First-principles data

Crystal, Space group, System, Functional, Remark, Result, experiment
Y2Cu4GaAl3, P-4m2, "Si substituting for Ga, 1 in 4", MACE-MPA-0 (machine-learned potential), -, substitution energy -0.11 eV, -
cubic InPdPtSc, F-43m, "substitutional Tl on the In site, 1 out of 8", HSE, -, density of states within about 0.4 eV of the Fermi level 0.382 states/eV per atom, -
CaGe2O5, P-1, -, r²SCAN, -, volume 11.4 Å³/atom, volume 11.35 Å³/atom (diffraction)
tetragonal BiLa2SbTe2, P-4m2, "substitutional W on the Bi site, 1 out of 4", SevenNet-0 (machine-learned potential), -, substitution energy 3.25 eV, -
Lu2Si2O7, C2/m, "Ag substituting for Lu, 1 in 6", HSE, -, lattice constant a 6.730 Å; lattice constant b 8.836 Å; lattice constant c 4.730 Å; mean distance from the doped site to its 6 nearest neighbours 2.195 Å; change in volume per atom -0.862 %, -
triclinic Pb6STe5, P-1, "neutral Pb vacancy (next to 2 S and 4 Te), periodic cell with 24 atoms", r²SCAN, -, mean outward shift of the defect site's first shell of neighbours 0.070 Å; largest shift of a host atom 0.289 Å, -
tetragonal AlZn4Pd5, P4/mmm, "(101)-oriented surface, 9.0 Å thick film", r²SCAN, -, computed band gap 0.00 eV, -
cubic zinc peroxide, -, "substitutional Pd on the Zn site, 1 out of 16", r2SCAN+rVV10, -, substitution energy 2.84 eV, -
tetragonal Hg2SeTe, I-42d, "substitutional S on the Te site, 1 out of 8", TM, doubtful: it includes the strain energy of another functional's geometry, substitution energy -0.02 eV, -
monoclinic CoSI, C2/m, "atomically thin sheet, 2 monolayers", SCAN+rVV10, -, ionization energy 5.35 eV, -
trigonal InGeGaTe3, P3m1, "(11-20)-oriented surface, 4.2 Å thick film", GGA-PBEsol, -, computed band gap 0.59 eV, -
L12 Ni3Cr, -, -, r²SCAN, -, volume 11.0 Å³/atom, -
monoclinic MnTi3O8, Cm, -, GGA-PBEsol, -, formation energy -2.75 eV/atom, -
rhombohedral Hg3CdSe3S, R3m, -, PET-MAD-S 1.6 (machine-learned potential), -, formation energy -0.38 eV/atom, -
triclinic AlGa3As2Sb2, P1, "neutral Ga vacancy (site 1 of 3), 32-atom supercell, referenced to the pure elements", r²SCAN, -, formation energy 3.08 eV, -
CuAu I, -, -, r²SCAN, -, density of states within about 0.4 eV of the Fermi level 0.264 states/eV per atom, -
hexagonal Ga6ScY2, P6/mmm, "(10-10)-oriented surface, 19.0 Å thick film", GGA-PBEsol, -, mean distance to the nearest neighbour 2.647 Å; distance between the film's outermost nuclei 17.42 Å; shortest distance between two atoms 2.422 Å, -
orthorhombic CoFe4, Fmmm, -, MEAM (force field), -, volume 11.6 Å³/atom, -
LaGaSe2, Pm, -, SCAN, doubtful: it includes the strain energy of another functional's geometry, formation energy -1.56 eV/atom, -
PaCl4, I41/amd, "(001) surface, 11.2 Å film", GGA-PBEsol, doubtful, work function 4.46 eV, -
Sc8C2N3, C2/m, "(110) surface, 5.5 Å film", r²SCAN, -, density of states within about 0.2 eV of the Fermi level 0.827 states/eV per atom, -
cubic GaCr4Nb, F-43m, "neutral Nb vacancy, periodic cell with 24 atoms", r²SCAN, -, mean outward shift of the defect site's first shell of neighbours -0.020 Å; largest shift of a host atom 0.037 Å, -
orthorhombic Cd3Mg2Te5, Imm2, "(100)-oriented surface, 9.2 Å thick film", LDA, -, ionization energy 5.72 eV, -
monoclinic VNbSe4, C2/m, -, r2SCAN+D3(BJ), -, formation energy -0.92 eV/atom, -
V3Al, Pm-3n, "Re substituting for Al, 1 in 8", r2SCAN+D3(BJ)-ATM, -, density of states within about 0.4 eV of the Fermi level 1.259 states/eV per atom, -
SiTe2, -, "Sb substituting for Si in a sheet, 1 in 8", PET-OMAD-S (machine-learned potential), -, substitution energy 0.75 eV, -
KLiSO4, P63, "Cl substituting for O (2-fold site), 1 in 24", optB86b-vdW, doubtful: it includes the strain energy of another functional's geometry, substitution energy 3.11 eV, -
orthorhombic Cr4LuLa3C2Si4, Amm2, -, r²SCAN, -, density of states within about 0.4 eV of the Fermi level 0.717 states/eV per atom; energy of mixing from La2Cr2CSi2 and Lu2Cr2CSi2 in the I4/mmm structure 16.09 meV/atom, -
W2Ti3V3Si8, Pmm2, "Mn substituting for W (next to 6 Si, 2 Ti and 4 W), 1 in 4", r²SCAN, -, lattice constant a 2.921 Å; lattice constant b 7.899 Å; lattice constant c 9.602 Å; mean distance from the doped site to its 12 nearest neighbours 2.657 Å; change in volume per atom -1.418 %, -
monoclinic Cu2SbPS6, Cm, -, GGA-PBEsol, -, volume 22.2 Å³/atom, -
monoclinic Ir5Fe, Cm, "(010)-oriented surface, 6.8 Å thick film", r²SCAN, -, computed band gap 0.00 eV, -
PtGaAl4, I41/amd, "(110) surface, 6.3 Å film", HSE, -, computed band gap 0.00 eV, -